First-principles data

When a H interstitial (H<sub>i</sub>) in cubic Na<sub>2</sub>LiSb (No. 216) is calculated with r2SCAN+rVV10, against HSE06's band edges, the donor energy level below the bottom of the conduction band is 0.63 eV, the ionization energy of the deepest defect level, measured from the nearer band edge is 0.63 eV and the ΔE<sub>form</sub>(H_i, q = +1) at the VBM is 0.97 eV. Experiment gives SiC (α, P63mc) a shear modulus of 178 GPa (ceramic, 298 K, sintered) and a Young's modulus of 490 GPa (single crystal, whisker, tensile modulus along whisker axis). We ran DFT-r2SCAN on orthorhombic SiC (No. 39) and found that its shear modulus of elasticity is 160 GPa and its E is 380 GPa. We ran DFT-r2SCAN on orthorhombic Mn<sub>2</sub>Co<sub>3</sub>Al (No. 65) and found that its average energy of a set of vacancies is 1.70 eV. We ran DFT-r2SCAN on triclinic Ir<sub>6</sub>Pt<sub>2</sub>B<sub>8</sub>IBr<sub>2</sub> (No. 2) and found that its mass density is 8.64 g/cm^3, its formation energy with respect to competing phases is 39 meV/atom, its cohesive energy of the solid is 5.92 eV atom⁻¹ and its DOS(E<sub>F</sub>) is 0.08 per eV per atom. When tetragonal Pd<sub>5</sub>AuSn<sub>2</sub> (No. 123) is calculated with DFT-PBEsol, the shear modulus of elasticity is 54 GPa and the E is 147 GPa. When trigonal Gd<sub>2</sub>IrO<sub>6</sub> (No. 150) is calculated with DFT-r2SCAN, the mean atomic volume is 14 Å3/atom. We ran r2SCAN (on a learned potential's structures, which DFT didn't relax again where its forces were small, with any size correction from that potential's own relaxations) on monoclinic La<sub>2</sub>Ti<sub>3</sub>O<sub>9</sub> (No. 10) and found that its interstitial Cu migration barrier along the lowest-energy path is 0.4 eV. We ran DFT-PBEsol on cubic ScIr<sub>3</sub>B (No. 221) and found that its net spin moment is 0.0 μB per atom. When the (100) surface of VO2(B) (C2/m) is calculated with DFT-r2SCAN, the E<sub>surf</sub> is 0.8 J m⁻². We ran DD-r2SCANH with spin-orbit coupling on β-CuI (No. 164) and found that its E<sub>g</sub>^dir − E<sub>g</sub> (DD-r2SCANH) is 0.00 eV. We ran DFT-r2SCAN on monoclinic HfNb<sub>8</sub>WC<sub>8</sub>H<sub>2</sub>(010) surface (No. 8) and found that its ΔE<sub>ads</sub> of undissociated NH<sub>3</sub> at the r²SCAN level is -1.06 eV. We ran r2SCAN+rVV10 on rhombohedral CsLa<sub>2</sub>YTe<sub>4</sub>(01-18) surface (No. 166) and found that its E<sub>surf</sub> is 0.5 J m⁻². When the (21-31) surface of La6WO12 (R-3) is calculated with DFT-r2SCAN, the ionization potential (IP) is 5.5 eV. When MgInO(BO3) (Pnma) is calculated with a hybrid's calculation of manganese's light (HSE06 ΔSCF on r2SCAN+U's structure, scaled to measurement), the Mn²⁺ emission energy is 1.86 eV. We ran DFT-r2SCAN on Li8TlPb2BiO12 (C2) and found that its mass density is 6.85 g/cm^3, its formation energy with respect to competing phases is 14 meV/atom and its cohesive energy of the solid is 3.91 eV atom⁻¹. We ran r2SCAN+rVV10 on monoclinic BeZnAsI (No. 9) and found that its shear modulus of elasticity is 25 GPa and its E is 64 GPa. When monoclinic PdRuSbTe<sub>3</sub> (No. 4) is calculated with r2SCAN+rVV10, the net spin moment is 0.0 μB per atom. When monoclinic K<sub>3</sub>SbO<sub>4</sub> (No. 13) is calculated with DFT-r2SCAN, the mean atomic volume is 16 Å3/atom. We ran DFT-r2SCAN on monoclinic Sc<sub>2</sub>Hf<sub>3</sub>Pt<sub>3</sub>Cu<sub>2</sub>Sn<sub>5</sub>(40-3) surface (No. 5) (remark: may be polar) and found that its E<sub>surf</sub> is 1.8 J m⁻². When PtGeSe (Pca21) is calculated with r2SCAN+rVV10, the E<sub>form</sub> is -0.6 eV atom⁻¹. We ran DFT-r2SCAN on orthorhombic PtSbAs (No. 62) and found that its mass density is 9.68 g/cm^3, its cohesive energy of the solid is 4.12 eV atom⁻¹ and its DOS(E<sub>F</sub>) is 0.18 per eV per atom. In the lab, GeS (Pnma) shows a formation enthalpy of -69 kJ/mol (298 K). We ran r2SCAN+rVV10 on monoclinic GeS (No. 6) and found that its E<sub>form</sub> is -0.3 eV atom⁻¹. When Ca2Pt3Ga (R-3m) is calculated with DFT-r2SCAN, the mass density is 11.00 g/cm^3, the formation energy with respect to competing phases is -19 meV/atom, the cohesive energy of the solid is 5.06 eV atom⁻¹ and the DOS(E<sub>F</sub>) is 0.38 per eV per atom. We ran DFT-r2SCAN on trigonal Ir<sub>2</sub>Cu<sub>3</sub> (No. 164) and found that its shear modulus of elasticity is 105 GPa and its E is 272 GPa. We ran DFT-HSE06 on pyrite-type MgSe<sub>2</sub> and found that its calculated minimum direct band gap is 2.83 eV. When tetragonal CaPd<sub>2</sub>Ga<sub>2</sub>(111) surface (No. 129) is calculated with DFT-r2SCAN, the work function φ is 3.9 eV. In the lab, InCl (P213) shows a formation enthalpy of -186.2 kJ/mol (298.15 K). We ran HSE06+D3 on orthorhombic InCl (No. 63) and found that its E<sub>form</sub> is -0.9 eV atom⁻¹. When WMn4Sn4 (C2/m) is calculated with DFT-r2SCAN, the mean atomic volume is 20 Å3/atom. We ran DFT-r2SCAN on orthorhombic CuV<sub>2</sub>O<sub>5</sub> (No. 62) and found that its net spin moment is 0.0 μB per atom. We ran DFT-r2SCAN on hexagonal Re<sub>3</sub>Pt<sub>4</sub>(12-30) surface (No. 176) and found that its E<sub>surf</sub> is 2.4 J m⁻². We ran DFT-HSE06 on Rb2ZnSiTe4 (I-42m) and found that its calculated minimum direct band gap is 2.07 eV and its calculated band-gap energy (incl. SOC) is 1.60 eV. We ran DFT-r2SCAN on cubic TiPd<sub>2</sub>Be(311) surface (No. 225) and found that its work function φ is 4.2 eV.